First-principles data

MoGe in Pnma was studied in DFT-r2SCAN, where its mass density equals 8.679 g/cc, its mean distance to the closest neighbouring atom equals 2.549 Å, its lattice parameter a equals 6.012 Å, its b-axis lattice constant equals 3.249 Å, its unit-cell edge length c equals 6.605 Å and its mean bond length between the Mo site and its 6 nearest neighbours equals 2.636 Å.

Within DFT-PBEsol, Cu2CdSiSe2Te2 in C2, monoclinic (-1% uniaxial strain parallel to [001]) is found to have an average volume per atom of 24.5 A^3/atom.

chalcopyrite ZnGeAs2 in I-42d (+1.6% uniaxial strain along [100]) was studied in DFT-r2SCAN, where its average volume per atom equals 22.7 A^3/atom. In the lab, unstrained ZnGeAs2 (I-42d) shows a volume of 22.40 Å³/atom (diffraction).

Within DFT-r2SCAN, Pt3Si in C2/m, monoclinic (ε_biax = -1.5% in the (001) plane) is found to have a lattice parameter a of 7.563 Å, a b-axis lattice constant of 7.742 Å, a unit-cell edge length c of 5.407 Å, a mass density of 17.27 g/cc, a mean distance to the closest neighbouring atom of 2.379 Å and a smallest first-neighbour distance of platinum of 2.338 Å. Experiment gives Pt3Si (C2/m) a = 7.724, b = 7.767, c = 5.39 Å (on the paper's own axes). Experiment gives unstrained Pt3Si (α, low-temperature, GePt3 type, C2/m) a density of 17.56 g/cm³.

Within DFT-PBEsol, CuGa4MnSe8 in R3m, rhombohedral (ε_biax = +4.5% in the (0001) plane) is found to have a lattice parameter a of 7.812 Å, a unit-cell edge length c of 17.65 Å, a mass density of 5.495 g/cc, a mean distance to the closest neighbouring atom of 2.495 Å, a smallest first-neighbour distance of selenium of 2.379 Å and a largest Se–ligand distance in the first coordination shell of 2.688 Å.

Within r2SCAN+SOC, Hf2Te in C2/m (+3% biaxial strain in the (001) plane, other dimensions held) is found to have an electronic density of states near the Fermi level (within about 0.4 eV) of 0.680 states/eV per atom.

C4H16B5NO11 in P1, triclinic (ε_biax = +0.75% in the (001) plane) was studied in rVV10 (remark: doubtful: the cell isn't fully relaxed), where its average volume per atom equals 9.4 A^3/atom. In experiments on unstrained C4H16B5NO11 (P1), the volume is 9.50 Å³/atom (120 K, diffraction).

Zn4PbTe5 in R-3m, rhombohedral was studied in PET-OMat-S (machine-learned potential), where its average volume per atom equals 26.2 A^3/atom.

Within optB86b-vdW, Ba2MnNiAs2N in P1 (spins parallel) is found to have an electronic density of states near the Fermi level (within about 0.4 eV) of 0.499 states/eV per atom, a spin polarization near EF of 7.35 % and a maximum atom-resolved spin moment of 1.527 μB.

Within PET-OMAD-S (machine-learned potential), Y4Pt3Ga in Pmm2, orthorhombic (+2% biaxial strain parallel to (001), zero out-of-plane strain) is found to have an E_strain of 10.11 meV per atom and an average in-plane stress (tensile positive) of 3.545 GPa.

Pb3SnS3Se in R3m, rhombohedral was studied in DFT-r2SCAN, where its formation energy from the elements equals -0.60 eV atom⁻¹.

EuRh2 in Fd-3m (-2.4% biaxial strain in the (001) plane) was studied in DFT-PBEsol, where its electronic density of states near the Fermi level (within about 0.2 eV) equals 2.568 states/eV per atom, its spin polarization near EF equals 76.26 %, its maximum atom-resolved spin moment equals 6.615 μB, its E_strain equals 12.70 meV per atom and its average in-plane stress (tensile positive) equals -5.024 GPa.

Within DFT-PBEsol, Sr2RhFeGe2 in P-4m2, tetragonal is found to have a formation energy from the elements of -0.49 eV atom⁻¹.

Within PET-OMat-S (machine-learned potential), TiCo2Al2 in R3m (remark: without LO-TO splitting) is found to have a highest optical phonon frequency at Γ of 334 cm^-1.

Within DFT-PBEsol, Li2CaAg2As2 in R-3m, rhombohedral (+0.75% uniaxial strain parallel to [0001]) is found to have an electronic density of states near the Fermi level (within about 0.2 eV) of 0.135 states/eV per atom, an E_strain of 0.207 meV per atom and a uniaxial stress (+ tensile, − compressive) of 0.606 GPa.

Within GFN1-xTB (tight binding), ordered Al0.6Ga0.4P0.4As0.6 in Cm, monoclinic is found to have an average volume per atom of 22.2 A^3/atom.